Calculated properties

At the DFT-PBE level, Al3In (Pm-3m) (+0.75% biaxial strain in the (111) plane) shows a frequency of the lowest Γ-point optical mode (negative values denote imaginary frequencies) of 71.12 cm-1.
At the DFT (LDA) level, Ge8SSe7 (Pm) (+1.2% biaxial strain in the (001) plane) shows a strain-induced change in total energy of 1.799 meV atom⁻¹ and a mean in-plane stress σ<sub>∥</sub> (positive = tensile) of 1.311 GPa.
According to DFT-PBE, Ag3 In8 Ni1 (C2, #5) (ε = +1% along [001], all other strain components zero) (remark: doubtful) has a density of electronic states g(E) within roughly 0.4 eV on either side of the Fermi level of 0.381 states/eV per atom.
According to DFT-r2SCAN, orthorhombic dibarium silicate has a calculated energy band gap of 5.32 eV.
At the DFT-HSE06 level, Cu1 Fe1 O6 Zr2 (R3, #146) shows a magnetic moment of 0.50 Bohr magnetons per atom.
According to GW (G₀W₀@PBEsol), ordered MgSe<sub>0.75</sub>Te<sub>0.25</sub> (P3m1, #156) (ε = +1.6% along [1-100], all other strain components zero) has a calculated energy band gap of 2.84 eV.
At the DFT-PBEsol level, La2 Pt1 Si6 (Amm2, #38) shows a first-shell La bond distance (max.) of 3.351 Å.
According to DFT-PBEsol, cubic tricobalt tetraoxide (biaxial ε<sub>∥</sub> = -1.5%, (111) plane) (remark: not the ground state) has a maximum atom-resolved spin moment of 2.262 μB and a mean in-plane stress σ<sub>∥</sub> (positive = tensile) of -5.442 GPa. As measured, Co3O4 (spinel, Fd-3m) has an ordered moment of 3.26 μB (for Co, 4.2 K, Co2+ on tetrahedral A sites).
At the PET-OMat-S (machine-learned potential) level, Bi2 Ge2 Te5 (Cm, #8) (biaxial ε<sub>∥</sub> = +2%, (100) plane) shows a volume of 35.2 Å3/atom.
According to DFT-PBEsol, O6 Si2 Ti1 (C222, #21) (biaxial ε<sub>∥</sub> = -0.75%, (100) plane) has a harmonic mean of the directional hole effective masses of 2.103 m_e, a strain-induced change in total energy of 0.993 meV atom⁻¹ and a mean in-plane stress σ<sub>∥</sub> (positive = tensile) of -1.151 GPa.
At the DFT-PBEsol level, copper iron tin sulfide (Cu<sub>2</sub>FeSnS<sub>4</sub>) (Fmm2, #42) (+0.5% uniaxial deformation along [100]) shows a magnetic moment of 0.00 Bohr magnetons per atom.
According to DFT-PBE, 413 MAX phase Ti<sub>4</sub>AlN<sub>3</sub> (-2.4% uniaxial deformation along [11-20]) has a volume of 11.2 Å3/atom. Experiment gives unstrained Ti4AlN3 (P63/mmc) a volume of 11.33 Å³/atom (diffraction).
According to DFT-r2SCAN, BFO (BiFeO<sub>3</sub>) (R3m, #160) has a volume of 12.9 Å3/atom. In experiments on BiFeO3 (R3c), the volume is 12.40 Å³/atom (10 K, diffraction).
At the DFT-PBE level, Li2 Nb1 O6 Ta1 (P4/m, #83) (P = 20 GPa) shows a change in cell volume of -10.07 %.
At the PET-MAD-S 1.6 (machine-learned potential) level, ordered Sn<sub>1.5</sub>Ge<sub>1.5</sub>N<sub>4</sub> (Pm, #6) (biaxial ε<sub>∥</sub> = +2%, (001) plane) shows a strain-induced change in total energy of 7.319 meV atom⁻¹ and a mean in-plane stress σ<sub>∥</sub> (positive = tensile) of 4.040 GPa.
At the MACE-MPA-0 (machine-learned potential) level, Ca1 Co1 O1 S1 (Cmcm, #63) (remark: without LO-TO splitting) shows a maximum zone-center phonon frequency (no LO-TO splitting) of 338 cm-1.
At the HSE06@PBE level, wurtzite gallium(III) arsenide (P6<sub>3</sub>mc, #186) shows a calculated direct gap E<sub>g</sub>,dir of 1.226 eV. In experiments on GaAs (zincblende, F-43m), the band gap is 1.42 eV (300 K, spectroscopic ellipsometry).
At the DFT-PBEsol level, Hg1 Mg3 S1 Te3 (Pmm2, #25) (+1% uniaxial deformation along [100]) shows a harmonic mean of the directional hole effective masses of 0.317 m_e, a strain-induced change in total energy of 0.342 meV atom⁻¹ and a stress along the uniaxial loading direction (positive for tension) of 0.354 GPa.
At the DFT-PBEsol level, Cu4 S4 Ti1 (I-42m, #121) (biaxial ε<sub>∥</sub> = -1.5%, (001) plane) shows an electron effective mass m* of 0.78 m_e.
According to optB88-vdW, Al1 B1 P2 (R3m, #160) has a volume of 16.6 Å3/atom.
According to DFT-PBEsol, C1 Si1 Sn1 Ta1 (P3m1, #156) (P = 15 GPa) has a volume of 15.0 Å3/atom.
According to r²SCAN+rVV10, cobalt difluoride (CoF<sub>2</sub>) (P4<sub>2</sub>/mnm, #136) (biaxially strained by +1.6% in the (001) plane, cell otherwise fixed) has a maximum atom-resolved spin moment of 2.627 μB, a strain-induced change in total energy of 4.363 meV atom⁻¹ and a mean in-plane stress σ<sub>∥</sub> (positive = tensile) of 3.670 GPa. Experiment gives unstrained CoF2 (P42/mnm) an ordered moment of 2.57 μB (for Co, at a low temperature).
At the PBE+D3(BJ) level, Mo1 Nb1 Se8 W2 (P3m1, #156) (biaxial ε<sub>∥</sub> = -3.6%, (0001) plane) shows a volume of 19.0 Å3/atom.
At the HSE06@PBE level, YAl3O6 (R3) (-3.6% uniaxial strain along [0001]) shows a calculated direct gap E<sub>g</sub>,dir of 6.769 eV.